Compound, Symmetry, System, Method, Remark, Result, lab value
stannite CZTSe, -, -, HSE06, -, a-axis length 5.714 Å; cell parameter along the c axis 11.490 Å, "a = 5.688, c = 11.401 Å (powder XRD)"
cyanospinel potassium tetracyanocadmate, -, -, r2SCAN+rVV10, -, c33 22.8 GPa; c44 1.8 GPa; c66 1.8 GPa, -
rutile-type cobalt(II) fluoride, -, -, PBEsol, in its own antiferromagnetic order, net spin moment 0.00 μB per atom, -
calcium zinc nitride (CaZn₂N₂), P3̄m1, r2SCAN-optimized structure, "r2SCAN's gap plus its shift to 300 K, by r2SCAN's harmonic phonons, and in part a learned potential's expansion of a structure that it relaxed and DFT didn't", -, calculated band-gap energy 0.91 eV, "band gap 1.9 eV (crystalline CaZn2N2, powder, 300 K, optical absorption)"
VOCl (vanadium(III) oxychloride), Pmmn, -, PBE, -, formation enthalpy -1.81 eV per atom, formation enthalpy -602.5 kJ/mol (298 K)
barium ruthenium oxide (Ba₄Ru₃O₁₀), Cmce, -, BLYP, -, a-axis length 5.906 Å; length of lattice vector b 13.472 Å; cell parameter along the c axis 13.475 Å, "a = 5.767, b = 13.245, c = 13.064 Å (10 K, neutron powder diffraction, on the paper's own axes)"
lead tantalum selenide (PbTaSe₂), P6̄m2, -, revTPSS, -, speed of sound for longitudinal waves 3.08 km/s; transverse sound velocity 1.38 km/s; T_Debye 102 K, "Debye temperature 161 K (from the low-temperature heat capacity, on a single crystal)"
manganese boride (Mn₃B₄), Immm, -, r²SCAN, -, formation enthalpy -0.37 eV per atom, "formation enthalpy -236.4 kJ/mol, or -0.35 eV/atom (orthorhombic, 298 K)"